rVV10 gives FeSi-type cobalt monosilicide an isotropic shear modulus of 113 GPa, an isotropic Young's modulus of 288 GPa, an isotropic Poisson's ratio of 0.276, an elastic constant C11 of 359 GPa, an elastic constant C12 of 141 GPa and an elastic constant C13 of 141 GPa. Experiment gives it a C11 of 345.3 GPa (single crystal, 300 K) and a C12 of 131.3 GPa (single crystal, 300 K).